DFT results

At the PET-OMAD-S (machine-learned potential) level, ordered PdSe0.5Te0.5 in P-6m2, no. 187 ((11-20) biaxial strain, ε = +1%) shows an E(ε) − E(0) of 1.045 meV/atom and an average in-plane stress (tensile positive) of 0.850 GPa.
According to r²SCAN+rVV10, WNb3STe7 in Pm has a V/N of 26 A^3/atom.
According to HSE06@PBE, monoclinic ZrO2 in P21/c (+0.75% biaxial strain in the (001) plane) has a theoretical direct band gap of 5.596 eV. Experimentally, unstrained ZrO2 (monoclinic, P21/c) has a smallest direct gap of 5.3 eV (electron energy loss spectroscopy).
At the r2SCAN meta-GGA level, MgCdPb2O4 in P4mm shows an effective mass of electrons of 0.68 m₀.
According to optB88-vdW, Ti2SiGe in P-6m2 (-1.6% biaxial strain in the (0001) plane) has a lowest Γ-point phonon frequency excluding acoustic modes (imaginary reported as negative) of 174.8 cm⁻¹.
According to HSE06@PBE, ordered Ge0.5Si0.5O2 in I41md, no. 109 has a theoretical direct band gap of 4.992 eV.
At the PET-OMat-S (machine-learned potential) level, Ag2Sn3 in P-3m1 (-1% uniaxial strain along [11-20]) (remark: doubtful: it relaxed to a cell whose proportions differ from the given one's by over 8%) shows a V/N of 25 A^3/atom.
At the DFT (PBE) level, Ga9Ni2Sr in P6/mmm, no. 191 shows a lattice constant a of 8.003 Å and a c lattice constant of 3.959 Å.